Computed values

Compound; Symmetry; System; experiment; Functional; Remark; Result
Au3Ga; Pm-3m; -; -; PET-OMAD-S (machine-learned potential); -; highest Γ-point phonon frequency of the simulation cell 159.8 cm-1
GaAl3N2As2; Cm; -; -; hybrid DFT (HSE06); -; E_f -0.56 eV atom⁻¹
Ca2BiSbO6; C2/m; -; -; Hartree-Fock+SOC; -; computed minimum direct band gap 10.73 eV
ZnHg3S4; R3m; -; -; DFT-PBEsol; without LO-TO splitting; highest Γ-point phonon frequency 317 cm-1
RbPS2; Cc; -; -; MS2; doubtful; hole conductivity effective mass (directional harmonic mean) 1.822 mₑ
ScAu5; P-62m; -; -; OFR2; doubtful: the average over energy may be far from the value at the Fermi level itself, and can even change the other way; electronic density of states near the Fermi level (within about 0.2 eV) 0.502 states/eV per atom
chalcopyrite zinc germanium diarsenide; -; (001) biaxial strain, ε = +2.4%; unstrained ZnGeAs2 (I-42d): volume 22.40 Å³/atom (diffraction); DFT (r2SCAN); -; average volume per atom 23.1 Å³ per atom
rhenium ditelluride (ReTe2); P63/mmc; -; -; DFT (LDA); -; average volume per atom 24.7 Å³ per atom
MnIr2Ga; Fm-3m; -; -; DFT-PBEsol; -; "electronic density of states near the Fermi level (within about 0.2 eV) 0.634 states/eV per atom; mean magnitude of the group velocity on the Fermi surface 2.641 10⁵ m/s; spin polarization ratio near the Fermi energy 94.57 %; largest local magnetic moment (spin contribution) 3.375 μB"
Ni5PTe2; I4/mmm; -; -; rVV10; -; lowest optical phonon frequency at Γ (imaginary shown as negative) 49.93 cm-1
disilicon dinitride oxide (Si2N2O); Cmc21; applied [001]–[100] shear of +2.25%; -; r²SCAN0; -; computed Eg 7.64 eV
YTa2Ni2; I4/mmm; -; -; optB86b-vdW; -; electronic density of states near the Fermi level (within about 0.2 eV) 1.384 states/eV per atom
ScCu2YO4; P-3m1; -; -; DFT (r2SCAN); doubtful; hole conductivity effective mass (directional harmonic mean) 4.672 mₑ
Ni2Sn3; P63/mmc; -; -; PET-OMAD-S (machine-learned potential); -; "single-crystal elastic constant C44 58.10 GPa; ν_VRH 0.305; speed of sound (longitudinal, polycrystalline) 4.360 km/s; isotropic aggregate VS 2.311 km/s; Debye temperature (elastic) 291.5 K"
HfSnS4; P3m1; uniaxial strain ∥ [1-100]: +1.5%; -; mTASK; -; computed minimum direct band gap 2.842 eV
Cd5Se3Te2; Imm2; -; -; DFT-PBEsol; -; lowest optical phonon frequency at Γ (imaginary shown as negative) 29.89 cm-1
ScCuZn2; Fm-3m; -; -; hybrid DFT (HSE06); -; computed Eg 0.00 eV
ordered Mg0.2Cd0.8O; I4/m; (100) biaxial strain, ε = +2%; -; DFT (r2SCAN); -; computed minimum direct band gap 1.599 eV
TiSiC2; R3m; (0001) biaxial strain, ε = +2%; -; SevenNet-l3i5 (machine-learned potential); -; "energy difference ΔE with respect to the unstrained lattice 9.735 meV per atom; mean biaxial stress (tension positive) 6.546 GPa"
Li5NBr2; Immm; applied [010]–[100] shear of +3.38%; -; hybrid DFT (HSE06); -; "computed minimum direct band gap 3.528 eV; energy difference ΔE with respect to the unstrained lattice 1.398 meV per atom; τ_shear 0.774 GPa"
NiCuTe; F-43m; -3% biaxial strain in the (001) plane, other dimensions held; -; optB86b-vdW; -; "electronic density of states near the Fermi level (within about 0.2 eV) 0.479 states/eV per atom; mean magnitude of the group velocity on the Fermi surface 6.315 10⁵ m/s; energy difference ΔE with respect to the unstrained lattice 23.58 meV per atom; mean biaxial stress (tension positive) -8.078 GPa"
calcium selenate (CaSeO4); Pmn21; -; -; PET-OMat-S (machine-learned potential); -; compression modulus 38 GPa
1T-tantalum(IV) telluride; P-3m1; -; -; r²SCAN+SOC; -; electronic density of states near the Fermi level (within about 0.2 eV) 0.635 states/eV per atom
MgZn2S3; Immm; -; -; hybrid DFT (HSE06); -; average volume per atom 16.8 Å³ per atom
Al2Sn4O11; P-1; -; -; HSE06+D3(BJ); -; E_f -2.08 eV atom⁻¹
Ti4ZnCoN2; Amm2; -; -; DFT (LDA); -; electronic density of states near the Fermi level (within about 0.2 eV) 0.616 states/eV per atom
ordered MgS0.8Te0.2; I-4m2; (001) biaxial strain, ε = +0.75%; -; mBEEF; -; average volume per atom 24.6 Å³ per atom
Fr2AgYBr2Cl4; I4/mmm; -; -; DFT (r2SCAN); -; hole conductivity effective mass (directional harmonic mean) 0.822 mₑ
MgMnCo2; P4/mmm; -; -; DFT (r2SCAN); -; magnetic moment 1.01 μ_B/atom
Ta8AlGaGe2; P422; (001) biaxial strain, ε = -2.4%; -; DFT (LDA); -; electronic density of states near the Fermi level (within about 0.4 eV) 0.568 states/eV per atom
SrCu2SiSe4; I-42m; -; -; MACE-MPA-0 (machine-learned potential); -; "shear modulus (VRH average) 13.81 GPa; Young's modulus (Voigt–Reuss–Hill average) 37.60 GPa; single-crystal elastic constant C11 85.10 GPa; single-crystal elastic constant C12 58.91 GPa; single-crystal elastic constant C13 40.03 GPa; single-crystal elastic constant C33 37.01 GPa"
pretulite (scandium(III) phosphate); -; -; -; HSE06+BSE; -; "binding energy of the lowest Q = 0 exciton 1.090 eV; lowest optically allowed excitonic transition energy 5.839 eV; 589 nm refractive index with excitonic contributions included 1.941"